DFT results

VCoSi [Pnma]; DFT-r2SCAN; average volume per atom 12 Å^3/atom; vs experiment: volume 12.23 Å³/atom (293 K, diffraction)
Hf₃TiZn [Cmcm]; DFT-r2SCAN; average volume per atom 20 Å^3/atom
FrLuSe₂ [R3̄m]; DFT-PBEsol; average volume per atom 31 Å^3/atom
Sc₂Zr₂Se₅S [Pm]; DFT-r2SCAN; average volume per atom 24 Å^3/atom